Simulation summary

Q: What does DFT (r2SCAN) give for SrGa₂Br₆ (#84)?
A: The V/N is 41 Å³/atom.

Q: What does r²SCAN+rVV10 give for an ordered In₀.₅Al₀.₅N(210) slab (#33)?
A: The surface energy is 2.1 J/m2.

Experiment gives LaCrSb3 (Pbcm) a net moment of 0.322 μB/atom (roughly, in 5 T along the easy axis, at 2 K, by SQUID magnetometry, on a single crystal).
Task: estimate the r²SCAN+rVV10 result for LaCrSb₃ (#57).
Answer: magnetization M 0.0 Bohr magnetons per atom

Q: What does DFT (r2SCAN) give for ZrCuGeAs (#129)?
A: The modulus of rigidity is 77 GPa and the Young's modulus E is 191 GPa.

Q: What does r²SCAN+rVV10 give for GaSbSe₃ (#36)?
A: The shallow-donor binding energy in the hydrogenic effective-mass approximation is 20.9 meV, the hydrogenic donor radius is 18.1 Å and the static dielectric constant for point-charge screening is 19.5.

Task: estimate the r²SCANh result for Ca7HgSi8Te8O48 (P312).
Answer: theoretical density 4.91 g/cm3 and energy relative to competing phases 13 meV/atom

Task: estimate the evGW0 from r²SCAN result for Sr₂ZnS₃ (#62).
Answer: minimum direct band gap (evGW0) 4.29 eV

Task: estimate the r²SCAN+rVV10 result for ordered Rb₀.₅Li₁.₅Se (#12).
Answer: bulk modulus B0 23 GPa